Computed values

At the HSE06 hybrid DFT level, HfTiV2O8 [Cmmm] shows a largest spin moment on one atom of 0.881 μB.

According to HISS, copper(II) metavanadate (CuV2O6) [#2] has a largest spin moment on one atom of 0.785 μB. In experiments on CuV2O6 (P-1), the ordered moment is 0.7 μB (triclinic, for Cu, 0 K, powder neutron diffraction with NMR extrapolation).